| formula | symmetry | case | observed | theory | remark | result |
|---|---|---|---|---|---|---|
| Cl₆GeK₂Sn | P4/mmm | - | - | PET-MAD-S 1.6 (machine-learned potential) | - | lowest optical phonon at the zone centre (negative if imaginary) -145.8 cm⁻¹ |
| hexagonal yttrium orthoaluminate | P6₃/mmc | - | YAlO3 (Pnma): size of the birefringence = 0.017 (single crystal, at 589 nm); YAlO3 (orthorhombic distorted perovskite (Pbnm), Pnma): electronic permittivity = 3.7 (single crystal, along c, 300 K, spectroscopic ellipsometry); YAlO3 (perovskite): refractive index = 1.94 (emission peak 347 nm) | PBE | - | lowest optical phonon at the zone centre (negative if imaginary) 110.2 cm⁻¹; mean electronic relative permittivity 3.803; long-wavelength refractive index (mean over directions) 1.950; birefringence (extraordinary less ordinary index) -0.043 |
| Ni₃O₄ | Fd-3m | (001) biaxial strain, ε∥ = +3%, ε⊥ = 0 | - | PET-OMat-S (machine-learned potential) | - | lowest optical phonon at the zone centre (negative if imaginary) 79.86 cm⁻¹ |
| CdCoO₂ | P-4m2 | - | - | PET-OMat-S (machine-learned potential) | not the ground state | lowest optical phonon at the zone centre (negative if imaginary) 97.56 cm⁻¹ |
| tin monoxide (SnO) | - | two-dimensional crystal, -1% in-plane biaxial strain | - | PET-OMAD-S (machine-learned potential) | doubtful: it relaxed to a cell whose proportions differ from the given one's by over 8% | lowest optical phonon at the zone centre (negative if imaginary) 94.35 cm⁻¹ |
| AlInSb₂ | P-4m2 | at 4 GPa | - | MACE-MPA-0+D3(BJ) (machine-learned potential) | - | lowest optical phonon at the zone centre (negative if imaginary) 40.21 cm⁻¹ |
| Al₅CoW₂ | P4/mmm | - | - | MACE-MPA-0 (machine-learned potential) | - | lowest optical phonon at the zone centre (negative if imaginary) -65.84 cm⁻¹ |
| Cs2Na2Sb2O5 | Cm | - | - | MACE-MPA-0 (machine-learned potential) | - | lowest optical phonon at the zone centre (negative if imaginary) 34.78 cm⁻¹ |
| tungsten disulfide (WS₂) | - | two-dimensional crystal, -1.5% in-plane biaxial strain | - | Stillinger-Weber (force field) | - | lowest optical phonon at the zone centre (negative if imaginary) 277.7 cm⁻¹ |
| AlCo2Ni | P21/m | - | - | PET-OMat-S (machine-learned potential) | - | lowest optical phonon at the zone centre (negative if imaginary) 129.5 cm⁻¹ |
| Co₃W | Pm-3m | - | - | EAM (force field) | - | lowest optical phonon at the zone centre (negative if imaginary) 165.1 cm⁻¹ |
| 4H-silicon carbide | - | uniaxial strain ∥ [0001]: +3% | SiC (4-layer polytype, P63mc): size of the birefringence = 0.0543 (doped, at 584 nm, interference fringes in a prism); unstrained SiC (4-layer polytype, P63mc): electronic permittivity = 6.78 (along c, fit to measured refractive indices); unstrained SiC (4H, P63mc): refractive index = 2.7 | PBE | - | lowest optical phonon at the zone centre (negative if imaginary) 189.6 cm⁻¹; mean electronic relative permittivity 7.230; long-wavelength refractive index (mean over directions) 2.689; birefringence (extraordinary less ordinary index) 0.108 |
| P2S5 | Fdd2 | - | - | MACE-MPA-0 (machine-learned potential) | doubtful: it relaxed to a cell whose proportions differ from the given one's by over 8% | lowest optical phonon at the zone centre (negative if imaginary) -35.73 cm⁻¹ |
| tetragonal zirconia | - | at 7.5 GPa | - | rigid-ion Morse (force field) | doubtful: this method may have relaxed the cell to another structure than the given one | lowest optical phonon at the zone centre (negative if imaginary) 467.4 cm⁻¹ |
| LaMnAl2 | P4/mmm | - | - | MACE-MPA-0 (machine-learned potential) | - | lowest optical phonon at the zone centre (negative if imaginary) 100.3 cm⁻¹ |
| Mg₃O₇Zn₄ | R3m | R3m chemical order, 29% hetero-pairs | - | MACE-MPA-0 (machine-learned potential) | - | lowest optical phonon at the zone centre (negative if imaginary) 48.38 cm⁻¹ |
| SiSn | C2/c | - | - | GFN1-xTB (tight binding) | - | lowest optical phonon at the zone centre (negative if imaginary) 19.07 cm⁻¹ |
| ZrIrSi2 | Pmn21 | - | - | PET-MAD-S 1.6 (machine-learned potential) | - | lowest optical phonon at the zone centre (negative if imaginary) 97.57 cm⁻¹ |
| Eu₃Ga | Fm-3m | - | - | SevenNet-l3i5 (machine-learned potential) | - | lowest optical phonon at the zone centre (negative if imaginary) 32.24 cm⁻¹ |
| CuO₄Zn₃ | P3m1 | - | - | MACE-MPA-0 (machine-learned potential) | - | lowest optical phonon at the zone centre (negative if imaginary) 53.34 cm⁻¹ |
| AsPRu | Pmn2₁ | - | - | PBE | - | lowest optical phonon at the zone centre (negative if imaginary) 129.5 cm⁻¹ |
| α-Ti | P63/mmc | - | - | PBE | - | lowest optical phonon at the zone centre (negative if imaginary) 131.2 cm⁻¹ |
| BrCl₃In₄ | P4/mmm | - | - | PET-MAD-S 1.6 (machine-learned potential) | - | lowest optical phonon at the zone centre (negative if imaginary) -45.96 cm⁻¹ |
| zinc germanium nitride (ZnGeN₂) | R3m | +1.6% (0001) biaxial strain | - | PBEsol | - | lowest optical phonon at the zone centre (negative if imaginary) 122.5 cm⁻¹ |